Simulation summary

crystal, symmetry, case, measured, functional, remark, result
Sc3Sb2Te, "P-3m1, trigonal", -, -, DFT (PBEsol), -, average volume per atom 24.5 Å³ per atom
CuAgZnSiSe4, I-4, -, -, HISS+SOC, -, calculated minimum vertical band gap 1.890 eV
AuSn2, R-3m, -, "AuSn2 (ε, orthorhombic, Pbca): formation enthalpy = -42.5 kJ/mol", MACE-MPA-0 (machine-learned potential), doubtful: it relaxed to a cell whose proportions differ from the given one's by over 8%, ΔEf -0.13 eV per atom
Hf3C2N, "I4/mmm, tetragonal", -, -, DFT (PBEsol), without LO-TO splitting, maximum zone-center phonon frequency (no LO-TO splitting) 630 cm-1
BeCl2, "I-42d, tetragonal", -, BeCl2 (Ibam): volume = 22.58 Å³/atom (diffraction), WC, -, average volume per atom 21.0 Å³ per atom
In2AlGa3P6, "P1, triclinic", -, -, MACE-MPA-0 (machine-learned potential), -, average volume per atom 22.7 Å³ per atom
MgZr3, "Cmcm, orthorhombic", -, -, DFT (PBEsol), -, average volume per atom 22.1 Å³ per atom
Ru5Pt, P-6m2, -, -, HISS+SOC, -, D(E) averaged from about 0.2 eV below to about 0.2 eV above EF 0.705 states/eV per atom
CoB, I41/amd, -, -, TM, doubtful: it includes the strain energy of another functional's geometry, relative energy E_rel (reference: Cmcm structure) 19.92 meV per atom
Al2GeSe, I-42d, "+3% biaxial strain in the (001) plane, other dimensions held", -, EV93, -, "one-third of the trace of the high-frequency dielectric tensor 9.828; n_avg (long-wavelength limit, mean over directions) 3.135"
NiSn, "P6_3/mmc, hexagonal", uniaxial [0001] strain of -0.75%, -, r2SCAN meta-GGA, without LO-TO splitting, maximum zone-center phonon frequency (no LO-TO splitting) 264 cm-1
Au2Cu3In, "P-6m2, hexagonal", -, -, HSE06 hybrid DFT, -, ΔEf 0.08 eV per atom